Computed values

LiZrTe2 [P-3m1]; r2SCAN+D4; bulk modulus: 45 GPa
silver bismuth oxide AgBiO2 [P2_1/m]; r2SCAN with the gap of HSE06, with independent particles; highest principal refractive index at 633 nm: 2.57
Sr3NdGe4O12 [Im-3m]; r2SCAN+rVV10; contrast of the reflectance between polarisations at 633 nm: 0 points; mean ε2 of the transitions between bands from 800 to 2500 nm: 0.0; mean absorption of a small sphere in water from 700 to 1350 nm: 36.8 μm² per μm³; mean absorption of a small sphere in water from 400 to 700 nm: 1.3 μm² per μm³
SrBi2Ta2O9 [I4/mmm]; DFT (r2SCAN); volume: 13.4 Å³/atom; vs expt.: volume 13.85 Å³/atom (diffraction)
AgGa2AsS2 [P-4m2]; HSEsol; net moment: 0.00 μB/atom
NdBiTeO6 [P212121]; DFT (r2SCAN); shear modulus: 46 GPa; Young's modulus: 123 GPa
NaYB8 [Cmmm]; DFT (r2SCAN); bulk modulus: 155 GPa
CaZn2Ti2Nb2O12 [R-3]; HSE06, of the electrons alone, at long wavelengths; birefringence: 0.300; refractive index: 2.087
rock-salt MgSe; hybrid DFT (HSE06); static permittivity: 17.9
cobalt vanadium oxide Co2VO4 [P4_1], temperature: 300; Boltzmann equation in r2SCAN+U (remark: without scattering by spins); mean lattice thermal conductivity in r2SCAN+U at 300 K: 10.98 W/(m K); lattice thermal conductivity in its worst direction at 300 K by the Boltzmann equation in r2SCAN+U: 10.75 W/(m K); ratio of the best direction's lattice thermal conductivity to the worst's at 300 K by the Boltzmann equation in r2SCAN+U: 1.06
CsGaP2 [P21], temperature: 900, bands: hse06, carriers: holes, doping: 19; AMSET without the carriers' screening of phonons (r2SCAN's bands fitted to HSE06's, with spin-orbit coupling); Seebeck coefficient with 10¹⁹ holes per cm³ at 900 K by AMSET: 648 μV/K; peak power factor with holes at 900 K by AMSET: 12.5 μW/(cm K²); peak power factor with holes at 900 K by AMSET along the best axis: 18.4 μW/(cm K²); ratio of the best axis's peak power factor with holes at 900 K by AMSET to the worst axis's at that doping: 7.5; peak figure of merit with holes at 900 K for an assumed lattice: 0.89
KBaYWO6(0 0 1) surface [P4_2/mmc]; r2SCAN+rVV10; surface energy: 1.27 J/m2
ordered Ge0.5Si0.5Se [P2_1/m]; r2SCAN+rVV10; bulk modulus: 30 GPa
beryllium aluminum vanadium oxide Be2AlVO6 [C2]; DFT (r2SCAN); net moment: 0.00 μB/atom
strontium iridium oxide Sr2Ir3O8 [C2/m]; DFT (r2SCAN); density: 8.02 g/cm³; energy above competing phases: 28 meV/atom; cohesive energy: 5.28 eV/atom
K3Na2AlGe2S8 [P1]; DFT (r2SCAN); bulk modulus: 13 GPa
magnesium rhenium carbide MgReC2 [P6_3/mmc], wavelength: 633, thickness: 10; DFT (r2SCAN); redness a*: 1; yellowness b*: -8; chroma C*: 8; share of sunlight that a flat surface absorbs: 59 %; transmittance of daylight through a film 10 nm thick: 53 %; width of the hyperbolic range of photon energy: 0.00 eV
orthorhombic ZnSiN2 [Pna2_1], temperature: 300; DFT (r2SCAN); lattice thermal conductivity in its best direction at 300 K by the Boltzmann equation in r2SCAN: 59.60 W/(m K); mean lattice thermal conductivity with one isotope of each element at 300 K by the Boltzmann equation in r2SCAN: 57.40 W/(m K); share of the heat-carrying phonons' scattering that is by four-phonon collisions at 300 K by the Boltzmann equation in r2SCAN: 3.8 %; free path beyond which half of the heat is carried at 300 K by the Boltzmann equation in r2SCAN: 733.4 nm; lattice thermal conductivity along a at 300 K by the Boltzmann equation in r2SCAN: 51.09 W/(m K); lattice thermal conductivity along b at 300 K by the Boltzmann equation in r2SCAN: 55.83 W/(m K)
indium chloride InCl3 [C2/m]; DFT (r2SCAN); volume: 28.1 Å³/atom
AuAlGeTe4 [I-4], temperature: 600, bands: hse06, carriers: holes, doping: 19; phonons at Γ and the response to a field (r2SCAN+rVV10); static permittivity, as AMSET was given it: 14.1; polar phonon's effective energy: 18 meV
Tl2PbVO4 [P21/m]; r2SCAN+U; energy of formation: -1.57 eV/atom
cadmium chromium telluride CdCrTe2 [I-42d]; DFT (r2SCAN); largest atomic moment: 3.70 μB; magnetisation: 0.36 T; size of the spin polarisation at Fermi level: 100 %; lead of parallel spins over the best other order: 59 meV per magnetic atom
lithium scandium titanium oxide LiScTi2O6 [R3]; DFT (r2SCAN); shear modulus: 70 GPa; Young's modulus: 182 GPa
ZrSiO4 [I41/amd]; DD-r2SCANH with spin-orbit coupling; excess of the least direct gap over the band gap by DD-r2SCANH: 0.29 eV